Benchmark for C4H10Cl2N2NiO2 (P21/c)

Volume
- measured: 11.57 Å³/atom (150 K, diffraction)
- calculated, r2SCAN+rVV10: 11.03 Å³/atom